Simulation summary

Sn₃Mo₂S₁₀ [C2/m, No. 12], +2.4% uniaxial deformation along [010] by rev-vdW-DF2 => longest center-to-vertex distance in the Sn coordination polyhedron 2.609 angstrom, strain averaged over the two transverse directions -0.942 %
VNbO4 [I-4m2], +1% biaxial strain in the (001) plane, other dimensions held by DFT (PBEsol) => magnetization M 0.3 μB/atom
Ni₃FeNa₄O₈ [C2/m, No. 12] by r2SCAN meta-GGA => maximum local spin moment 3.650 Bohr magnetons
SnTiBa₂O₆ [Amm2, No. 38], +0.8% uniaxial deformation along [100] by DFT (PBEsol) => static k value 29
LiScAuSn [F-43m] by r2SCAN meta-GGA => volume 18 Å^3/atom
HgZnMg₂STe₃ [Pmm2, No. 25], under biaxial strain of -1% in the (001) plane by DFT (PBEsol) => volume 29 Å^3/atom
TaZrGe₂ [R-3m, No. 166] by revPBE => electronic DOS in a window of about ±0.2 eV centered on the Fermi energy 0.554 states/eV per atom, mean magnitude of the group velocity on the Fermi surface 4.412 10⁵ m/s
HfTa2Mo3C6 [Pm] by PET-OMat-S (machine-learned potential) (remark: without LO-TO splitting) => highest Γ-point phonon frequency 673 1/cm
cubic PbHfO3 [Pm-3m] by optB88-vdW => Poisson's ratio (Voigt–Reuss–Hill average) 0.268, aggregate compressional wave velocity VP 5.401 km s⁻¹, S-wave velocity of the polycrystalline material 3.039 km s⁻¹, Debye temperature from elastic constants 416.2 K
CuFeSi₄ [R-3m, No. 166] by PET-OMat-S (machine-learned potential) => bulk modulus 135 GPa
1T-titanium diselenide, under biaxial strain of -1.2% in the (0001) plane by r²SCAN+rVV10 => volume 22 Å^3/atom; vs experiment: unstrained TiSe2 (P-3m1): volume 21.60 Å³/atom (diffraction)
Ba2ZrTiO6 [Pmm2] by WC (remark: doubtful: it includes the strain energy of another functional's geometry) => ΔE (vs. P4/mmm phase) 0.01 meV atom⁻¹
Nb6As5P [C2], +3% biaxial strain in the (001) plane, other dimensions held by DFT (PBE) (remark: doubtful: so small a gap may close between the k-points) => computed Eg 0.0 eV
NiP [Cmcm] by DFT-LDA => electronic DOS in a window of about ±0.2 eV centered on the Fermi energy 0.419 states/eV per atom, mean magnitude of the group velocity on the Fermi surface 6.537 10⁵ m/s
InSbSe₂Te [R3m, No. 160] by PBE+D3(BJ) => Hill-averaged shear modulus GH 14.05 GPa, Young's modulus E in the Hill approximation 37.51 GPa, elastic modulus C11 78.71 GPa, elastic modulus C12 35.01 GPa, elastic modulus C13 24.99 GPa
zinc germanium nitride [P2₁/c, No. 14], under biaxial strain of +0.75% in the (001) plane by DFT (PBEsol) => volume 12 Å^3/atom; vs experiment: unstrained ZnGeN2 (Pna21): volume 11.40 Å³/atom (diffraction)
CrZr₄C₂N₃ [I4/mmm, No. 139] by DFT (PBEsol) => magnetization M 0.3 μB/atom
Al2NP [P-3m1] by DFT-LDA => E_form -0.5 eV per atom
SiO2 [C2], at 10 GPa by non-SCC DFTB (tight binding) => volume 12 Å^3/atom; vs experiment: SiO2 (P3121) at ambient pressure: volume 12.58 Å³/atom (diffraction)
Ru₂N [R-3m, No. 166] by DFT (PBE) => volume 11 Å^3/atom
Ni₃PdFe₃Mn [P4mm, No. 99], -1% uniaxial deformation along [110] by DFT (PBE) => lattice parameter a 2.612 angstrom, lattice constant c 14.31 angstrom, mass per unit volume 8.590 g/cm3, average nearest-neighbor distance 2.525 angstrom, shortest Pd–neighbor distance in the first coordination shell 2.612 angstrom, longest center-to-vertex distance in the Pd coordination polyhedron 2.746 angstrom
ordered In₀.₇₅Ga₀.₂₅Se [Pm, No. 6], -3.6% uniaxial deformation along [100] by PET-OMat-S+D3(BJ) (machine-learned potential) => total energy per atom referenced to zero strain 6.671 meV atom⁻¹, applied uniaxial stress (σ > 0 for tension) -2.114 GPa
CsSb₂Se₄ [P-1, No. 2] by DFT (PBEsol) => longest center-to-vertex distance in the Cs coordination polyhedron 4.169 angstrom
Na₃Cl₂Br [P-6m2, No. 187], under biaxial strain of -3% in the (0001) plane by HSE06+D3(BJ) => computed min. direct gap 5.155 eV
NiCuRu₂ [Pmmm, No. 47], +3% (001) biaxial strain, out-of-plane dimension fixed by DFT (PBE) => electronic DOS in a window of about ±0.2 eV centered on the Fermi energy 1.345 states/eV per atom, mean magnitude of the group velocity on the Fermi surface 2.983 10⁵ m/s
beta′-ZnAg [Pm-3m, No. 221] by WC => electronic DOS in a window of about ±0.2 eV centered on the Fermi energy 0.242 states/eV per atom, mean magnitude of the group velocity on the Fermi surface 14.12 10⁵ m/s
HgCu₂SiSe₄ [I-4, No. 82] by PET-MAD-S 1.6 (machine-learned potential) => Hill-averaged shear modulus GH 22.91 GPa, Young's modulus E in the Hill approximation 61.23 GPa, elastic modulus C11 81.42 GPa, elastic modulus C12 51.52 GPa, elastic modulus C13 53.33 GPa, elastic modulus C33 81.00 GPa
Sn₂AlLiP₄ [I-4, No. 82], at 1.5 gigapascals by DFT (PBE) => relative change in volume ΔV/V0 -2.529 %
Al₅InAs₆ [Pmm2, No. 25] by DFT (PBEsol) => direction-averaged hole mass mh (harmonic mean) 0.375 m_0, Hill-averaged shear modulus GH 37.14 GPa, Young's modulus E in the Hill approximation 94.53 GPa, Poisson's ratio (Voigt–Reuss–Hill average) 0.273, Vickers hardness (empirical model) 5.607 GPa
Zr₂CaSrO₆ [P4/mmm, No. 123] by PW91 (remark: doubtful: it includes the strain energy of another functional's geometry) => E_form -3.3 eV per atom
MgSnN2 [R3m] by SevenNet-0+D3(BJ) (machine-learned potential) (remark: without LO-TO splitting) => highest Γ-point phonon frequency 649 1/cm
ZrWS₃Se [P3m1, No. 156] by GFN1-xTB (tight binding) (remark: doubtful: it relaxed to a cell whose proportions differ from the given one's by over 8%) => min. optical phonon freq. at Γ (imag. as negative) 14.42 1/cm